Calculated properties

1. ZrS2 (space group Pa-3): DFT (LDA) theoretical band gap 0.0 eV [experiment: ZrS2 (phase not stated): band gap = 1.68 eV (single crystal, 298 K, indirect, E perpendicular to c, optical transmission)]
2. ZrHfO₄ (space group Pc): DFT (PBEsol) theoretical smallest direct gap 4.111 eV
3. wurtzite AlAs, in the unit cell of GaAs: DFT (r2SCAN) elastic Debye temperature 402.3 K [experiment: unstrained AlAs (cubic, F-43m): Debye temperature = 417 K (300 K)]
4. Au₃Y₃Sb₄ (space group I4̄3d), biaxial ε_∥ = -2.4%, (001) plane: DFT (PBEsol) volume 23 Å³ per atom [experiment: unstrained Au3Y3Sb4 (I-43d): volume = 23.66 Å³/atom (diffraction)]